Simulation summary

We ran LAK on ordered Hf<sub>0.75</sub>Ti<sub>0.25</sub>O<sub>2</sub> (Immm) (remark: doubtful: it includes the strain energy of another functional's geometry) and found that its E<sub>f</sub> is -3.78 eV atom⁻¹. We ran DFT-PBEsol on the (0001) surface of corundum-type gallia (13.5 Å thin film) and found that its mean nearest-neighbor separation is 1.896 Å, its distance between the top and bottom atomic planes of the slab is 11.37 Å and its separation of the closest pair of atoms is 1.782 Å. We ran r2SCAN+D3(BJ) on a neutral Se vacancy (site 4 of 5) in Hf2Sn2S3Se5 (Pm) (24-atom cell) (remark: doubtful) and found that its total spin moment m<sub>s</sub> of the cell is 0.227 Bohr magnetons and its maximum site-projected spin moment is 0.041 Bohr magnetons. Experiment gives InP (F-43m) a volume of 25.03 Å³/atom (diffraction). When indium(III) phosphide is calculated with DFT-PBE, the volume is 26.4 Å3/atom. We ran DFT (r2SCAN) on AlGa<sub>5</sub>As<sub>6</sub> (P3m1) and found that its calculated largest gap near E<sub>F</sub> is 1.032 eV and its calculated energy separation between the highest filled and lowest empty states is 1.032 eV. We ran DFT-PBEsol on C<sub>N</sub> (site 5 of 8) in ordered Ga<sub>0.5</sub>Al<sub>0.5</sub>N (P3m1) (12.5% C-doped) (remark: doubtful) and found that its total spin moment m<sub>s</sub> of the cell is 0.210 Bohr magnetons and its maximum site-projected spin moment is 0.093 Bohr magnetons. We ran DFT-PBEsol on a neutral Ga vacancy in GaBNSb (P3m1) (36-atom cell, from the pure elements) and found that its formation enthalpy is -0.62 eV. When the (11-20) surface of Cu<sub>3</sub>AuOS (R3m) (6.6 Å thin film) is calculated with optB88-vdW, the electron affinity χ is 4.50 eV. When the (11-20) surface of AuInTe2 (R3m) (9.1 Å film) is calculated with DFT-PBEsol, the VBM depth below vacuum is 5.04 eV. When neutral V<sub>P</sub> (next to 2 Al and 2 Ga) in AlGaInP<sub>3</sub> (Imm2) (30-site supercell, all Δμ = 0 relative to the elemental phases) is calculated with PET-OMAD-S+D3(BJ) (machine-learned potential), the formation enthalpy is 3.46 eV. We ran DFT-PBEsol on NiFeSi<sub>2</sub> (Pmn2<sub>1</sub>) and found that its lowest zone-center optical phonon frequency (negative if imaginary) is 141.8 1/cm. We ran DFT-PBEsol on GaZnYO<sub>4</sub> (R3m) and found that its unit cell dimension a is 3.444 Å and its lattice parameter c is 25.05 Å. We ran RPBE on the (0001) surface of Li3Ag (P63/mmc) (9.3 Å film) and found that its calculated band gap is 0.00 eV. When the (100) surface of Al<sub>2</sub>ScLaO<sub>6</sub> (Imm2) (7.9 Å thin film) is calculated with PET-OMat-S (machine-learned potential) (remark: doubtful: the cell's symmetry or starting geometry may have kept it from a lower structure), the surface energy σ is 1.45 J m-2. When the (001) surface of C54 titanium disilicide (10.6 Å thin film) is calculated with DFT-PBEsol, the mean nearest-neighbor separation is 2.508 Å, the distance between the top and bottom atomic planes of the slab is 8.513 Å and the separation of the closest pair of atoms is 2.484 Å. We ran HSE06@PBE on Rb<sub>2</sub>N<sub>2</sub>O<sub>3</sub>S<sub>3</sub> (Pm) and found that its calculated band gap is 2.26 eV.